DFT results

| Crystal | Symmetry | Theory | Remark | Calculated Eg [eV] | measured |
|---|---|---|---|---|---|
| Si3(NH3)H3NBr6 | P1, no. 1 | DFT-HSE06 | - | 5.17 | - |
| CsNa2Bi | Fm-3m | DFT-HSE06 | - | 0.65 | - |
| SrHf(BO3)2 | P2_1/m, no. 11 | DD-r2SCANH with spin-orbit coupling | - | 7.43 | - |
| Zn2BeMoN4 | Pmn2_1, no. 31 | DFT-HSE06 | - | 3.37 | - |
| LiAlF4 | P2/c | DFT-r2SCAN | - | 8.98 | - |
| LuOF | R-3m, no. 166 | HSE06+D3 | - | 7.01 | - |
| NdSF | P4/nmm, no. 129 | DFT-r2SCAN | 4f levels left out | 1.67 | optical gap = 2.6 eV (tetragonal, PbFCl type, diffuse reflectance) |
| PdCl2 | Immm | DFT-HSE06 | - | 2.03 | - |
| Cs6RbPdTe2 | C2, no. 5 | DFT-PBE | - | 0.12 | - |
| Rb2LiScP2 | Ibam, no. 72 | HSEsol | - | 2.03 | - |
| GaI3 | P6_3/mmc, no. 194 | HSE06+D3 | - | 2.76 | - |
| KBaBiCl6 | Pc, no. 7 | DFT-HSE06 | - | 4.63 | - |
| LiAgO2 | P4_2/mmc, no. 131 | DFT-r2SCAN | - | 0.80 | - |
| Ce3InH | Pm-3m, no. 221 | DFT-PBE | - | 0.00 | - |
| TlLu5S8 | C2/m, no. 12 | DFT-HSE06 | - | 2.88 | - |
| RbCrS2 | R-3m | DFT-HSE06 | - | 2.47 | - |
| Mo2Al3Si | C2, no. 5 | DFT-PBE | - | 0.00 | - |
| AcBiFe2O6 | Imm2, no. 44 | r2SCAN+U | - | 2.55 | - |
| K4ZnAs2 | R-3m, no. 166 | DFT-HSE06 | - | 1.38 | - |
| NiS4 | P2/m, no. 10 | HSE06+D3 | - | 0.00 | - |
| AuSiAs | R3m, no. 160 | r2SCAN+rVV10 | - | 0.89 | - |
| ordered AuTe0.5S0.5 | Cm, no. 8 | r2SCAN+D4 | - | 0.00 | - |
| K3AsO4 | I-43m | DFT-HSE06 | - | 5.32 | - |
| Cu2WO4 | Fmm2, no. 42 | DD-r2SCANH with spin-orbit coupling | - | 1.36 | Cu2WO4 (P1): band gap = 1.97 eV (powder, diffuse reflectance) |